- La2Ag3Zn4In (space group P-4m2), neutral Ag vacancy (4-fold site), 30-atom cell, from the pure elements: BLYP (remark: doubtful: it includes the strain energy of another functional's geometry) formation enthalpy 0.67 eV
- Hf1 O4 V1, (001)-oriented film, about 10 Å thick ({110} on the underlying tetragonal axes): HSE06 net magnetization 0.17 μB per atom
- Mg4 Se5 Zn1 (space group I-4m2, no. 119), (100)-oriented surface, 4.1 Å film: BLYP ionisation energy 6.01 eV
- Ru1 Sb1 Zr1 (space group F-43m, no. 216), silicon dopant on an antimony site, 1 in 8: PBEsol N(E) within ~0.4 eV of E<sub>F</sub> 1.121 states/eV per atom
- Bi4 Mg1 Sr2 Zn1 (space group I-4m2, no. 119): LDA volume 28.6 Å³ per atom
- C2 Mo1 Nb1 (space group P-62m, no. 189): SevenNet-l3i5 (machine-learned potential) Hill-averaged shear modulus G<sub>H</sub> 158.4 GPa, Hill-averaged Young's modulus 398.2 GPa, highest zone-center phonon frequency of the computed cell 677.6 1/cm, E<sub>mix</sub> (ref. MoC and NbC, both P-6m2) 19.00 meV atom⁻¹, polycrystalline Poisson's ratio ν (Hill average) 0.257, longitudinal wave velocity of the polycrystalline aggregate 7.766 km/s
- AlB2-type YSi<sub>2</sub>: v2-sregTM N(E) within ~0.4 eV of E<sub>F</sub> 0.523 states/eV per atom
- Mg8 Pt6 Sc1 (space group R-3, no. 148), (11-20)-oriented surface, 7.7 Å film: PET-OMAD-S (machine-learned potential) specific surface energy 1.45 J/m^2
- Br8 In1 O2 Tl1 W2 (space group P-1, no. 2): r2SCAN+rVV10 density ρ 6.266 g cm⁻³, average distance from each atom to its closest neighbor 2.448 Å, a-axis lattice constant 6.749 Å, lattice constant b 7.581 Å, unit-cell parameter c 8.591 Å, average distance between Tl and its 8 nearest neighbours 3.332 Å
- ScIrGa (space group Pnma), (001) surface, 3.7 Å film: r²SCAN computed band gap E<sub>g</sub> 0.00 eV
- Al1 Co1 Nb1 (space group Amm2, no. 38), neutral niobium-site vacancy (next to 7 Al, 5 Co and 4 Nb), 36-atom cell: HSE06 N(E) within ~0.4 eV of E<sub>F</sub> 0.565 states/eV per atom
- Hf1 O5 Y2 (space group Cmcm, no. 63), (001)-oriented surface, 10.8 Å film: r²SCAN ionisation energy 4.71 eV
- Pd1 V1 (space group P4/nmm, no. 129), (001)-oriented surface, 5.9 Å film: PBEsol computed band gap E<sub>g</sub> 0.00 eV
- Mg6 O8 Sn1 (space group Fm-3m, no. 225), gold dopant on a magnesium site, 1 in 24: r2SCAN+rVV10 net spin magnetization integrated over the cell 1 Bohr magnetons, highest spin magnetic moment among all atomic sites 0.520 Bohr magnetons
- Mo1 S10 W4 (space group R3m, no. 160), arsenic dopant on a sulfur site (site 5 of 10), 1 in 30: rVV10 energy of substitution 1.96 eV
- Al2B5N7 (space group Cm), Cd substituting for Al, 1 in 6: LDA computed maximum gap around the Fermi energy 1.884 eV, computed highest occupied to lowest unoccupied eigenvalue gap 0.121 eV
- Cr1 V4 W3 (space group P4/mmm, no. 123), (110)-oriented surface, 4.3 Å film: SevenNet-l3i5 (machine-learned potential) specific surface energy 3.07 J/m^2
- Ba2 La1 O6 Ru1 (space group R-3, no. 148): PBEsol (remark: not the ground state) highest spin magnetic moment among all atomic sites 1.666 Bohr magnetons; vs expt.: Ba2 La1 O6 Ru1 (P-1): ordered moment = 1.96 μB (powder, for Ru, neutron diffraction)
- černýite (Cu<sub>2</sub>CdSnS<sub>4</sub>), gallium dopant on a tin site, 1 in 4: HSE06 computed maximum gap around the Fermi energy 1.247 eV, computed highest occupied to lowest unoccupied eigenvalue gap 0.000 eV; vs expt.: undoped Cu2CdSnS4 (stannite, I-42m): band gap = 1.29 eV (direct)
- V2Al3 (space group P4/m): LDA computed band gap E<sub>g</sub> 0.00 eV
- Ge2 Ni9 Sc1 (space group P4/mmm, no. 123), silicon dopant on a germanium site, 1 in 8: r²SCAN energy of substitution -0.74 eV
- Al1 N2 Y1 (space group Pna2<sub>1</sub>, no. 33): r2SCAN+D3(BJ) (remark: doubtful: it includes the strain energy of another functional's geometry) heat of formation -1.67 eV atom⁻¹
- Ti6CoS2 (space group P31m), neutral S vacancy, 27-atom cell: PBEsol+DMFT maximum dynamically screened moment of a d shell in the paramagnetic state 0.236 Bohr magnetons, largest equal-time local magnetic moment of any d shell 1.662 Bohr magnetons
- GeTe, neutral Ge-on-Te antisite in a sheet, 36-atom cell, Ge-rich: r²SCAN formation enthalpy 1.36 eV